Computed values

According to r2SCAN+U, monoclinic Mo2FeBa3O12 [C2/c, No. 15] has a bulk modulus B of 64 GPa.
According to r2SCAN, the (021) orthorhombic ZrGeSi surface [Cmcm, No. 63] (slab: large) has an Ead of H using r²SCAN of -0.19 eV.
According to r2SCAN+rVV10, tetragonal NaSi [P42/nmc, No. 137] has an atomic volume of 23.2 A^3/atom. Experimentally, NaSi (C2/c) has a volume of 24.23 Å³/atom (293 K, diffraction).
At the r2SCAN+rVV10 level, orthorhombic NiTa2S6 [Cmc21, No. 36] shows a modulus of rigidity of 24 GPa and an E of 61 GPa.
At the RPA, on RPBE's structures level, the (001) orthorhombic NiTaAs2 surface [Pnma, No. 62] (sites: 1) shows a RPA adsorption energy of H of -0.15 eV.
At the PBEsol level, the point defect v_N^{0} in rhombohedral WZr15O9N16 [R3, No. 146] (N-rich limit) shows a formation energy E_f of 0.83 eV.
At the r2SCAN level, Pd3Al [Pm-3m] shows a calculated bandgap energy of 0.00 eV.
At the HSE06 level, cubic Mo2Gd2O7 [Fd-3m, No. 227] shows a calculated bandgap energy of 0.65 eV.
According to HSE06, monoclinic ZnBeSi2As4 [Pc, No. 7] has a calculated bandgap energy of 1.67 eV.
At the r2SCAN+U level, MnSb2SiO6 [P-1] shows an atomic volume of 16.3 A^3/atom.
At the r2SCAN+rVV10 level, CuIn3Se5 [P21] shows a bulk modulus B of 37 GPa.
According to r2SCAN, NaLaBiSb3O11 [P23] has a ρ of 6.95 g/cm³, an energy above the convex hull of competing phases of 24 meV per atom and an atomization energy per atom of 4.67 eV atom⁻¹.